monoclinic Y2TaNbO8 (C2), [001] axis strained uniaxially by +1.5% by MACE-MPA-0 (machine-learned potential) => volume 12.8 A^3/atom
VMoC2 (P4/mmm) by DFT (PBE) => volume 9.8 A^3/atom
orthorhombic CdHgZnSe3 (Imm2) by DFT (r2SCAN) => volume 27.0 A^3/atom
1T-TaSe2 (P-3m1), -3% biaxial strain in the (0001) plane by PBE+D3(BJ) => volume 20.0 A^3/atom; vs observed: unstrained TaSe2 (P63/mmc): volume = 21.58 Å³/atom (diffraction)
gallium mononitride (GaN), [0001] axis strained uniaxially by -1.5% by Tersoff (force field) => volume 11.3 A^3/atom; vs observed: unstrained GaN (P63mc): volume = 11.52 Å³/atom (diffraction)
rhombohedral PbSiAs2 (R3m), at 4.5 GPa by rev-vdW-DF2 (remark: doubtful: the cell's symmetry or starting geometry may have kept it from a lower structure) => volume 25.1 A^3/atom
K2PbCdCl6 (P4/mmm) by DFT (PBEsol) => volume 31.5 A^3/atom
B3 zinc monoxide by MS2 => volume 11.9 A^3/atom; vs observed: ZnO (P63mc): volume = 11.80 Å³/atom (diffraction)
Al2GaNP2 (P3m1), at 3 GPa by PET-OMAD-S+D3(BJ) (machine-learned potential) => volume 16.3 A^3/atom
orthorhombic vanadia (V2O5) (Cmmm) by DFT (PBE) => volume 11.7 A^3/atom; vs observed: V2O5 (Pmmn): volume = 12.65 Å³/atom (diffraction)
rhombohedral dibismuth tritelluride (Bi2Te3) (R-3m), biaxial ε_∥ = +0.8%, (0001) plane by r²SCAN+D3(BJ)-ATM+SOC => volume 35.2 A^3/atom; vs observed: unstrained Bi2Te3 (R-3m): volume = 33.87 Å³/atom (diffraction)
ReSeTe (P-6m2) by DFT-LDA (remark: doubtful) => volume 21.1 A^3/atom
tetragonal Cd2SnMgO4 (P4mm), at 10 GPa by PET-MAD-S 1.6 (machine-learned potential) => volume 12.7 A^3/atom
ZrPd3Si3Ge (Pm) by DFT (PBE) => volume 16.2 A^3/atom
rhombohedral NbCrCSi (R3m), at 6 GPa by PBE+rVV10L => volume 12.2 A^3/atom
cubic Pd2CoNi (Fm-3m), at 6 GPa by EAM (force field) => volume 12.7 A^3/atom
NbWS2Te2 (P-6m2) by rev-vdW-DF2 => volume 21.7 A^3/atom
Zn3CTe (P3m1) by MACE-MPA-0 (machine-learned potential) => volume 17.5 A^3/atom
rhombohedral Hg2SSe (R3m) by Stillinger-Weber (force field) => volume 26.6 A^3/atom
hexagonal carbon dioxide (CO2) (P6222), at 6 GPa by MACE-MPA-0+D3(BJ) (machine-learned potential) => volume 8.3 A^3/atom; vs observed: CO2 (Pa-3) at ambient pressure: volume = 14.82 Å³/atom (150 K, diffraction)
trigonal Hg4S2SeTe (P3m1) by PET-OMat-S (machine-learned potential) => volume 30.3 A^3/atom
orthorhombic GeSi3O8 (Pmmm), [001] axis strained uniaxially by -1.5% by DFT (PBE) => volume 8.5 A^3/atom
tetragonal Ba2PbSn3O9 (P4/mmm), at 7.5 GPa by PET-MAD-S 1.6 (machine-learned potential) => volume 13.3 A^3/atom
orthorhombic TiIrO4 (Pmmm), [010] axis strained uniaxially by +1% by MACE-MPA-0 (machine-learned potential) => volume 11.0 A^3/atom